At the PBE level, NaAlH4 [C2/m, monoclinic] shows a density of 0.72 g/cm³ and a cohesive energy of 2.38 eV/atom. In experiments on NaAlH4 (tetragonal, I41/a), the density is 1.28 g/cm³. At the r2SCAN level, Li7MgMoO6F3 [P312, trigonal] shows a volume of 8.7 Å³/atom. At the r2SCAN+rVV10 level, half-Heusler MnNiSb shows a formation energy of -0.38 eV/atom. According to a calculation of the electrons' pair interaction (RPA screening on LDA's bands, with Morel-Anderson retardation), CaCo2B2 [I4/mmm, tetragonal] has a Coulomb repulsion μ* for phonons of 25 meV of 0.04. At the PBEsol+DMFT at 600 K with a fixed double counting, paramagnetic level, HfMn6Sn4As2 [P6/mmm, hexagonal] (double counting: fixed, kelvin: 600) shows a paramagnet's gap by DMFT of 0.0 eV, a paramagnet's largest lasting local moment along one axis by DMFT of 3.1 μB and a largest instantaneous local moment along one axis by DMFT of 3.37 μB. At the HSE06 level, xenotime-type LuAsO4 shows a volume of 12.7 Å³/atom. As measured, LuAsO4 (I41/amd) has a volume of 12.53 Å³/atom (diffraction). At the r2SCAN+U level, CrVO4 [P2/c] shows a calculated least direct gap of 1.19 eV. According to r2SCAN, Mg(ClO4)2 [I-4m2, tetragonal] has a magnetic moment of 0.00 μB/atom.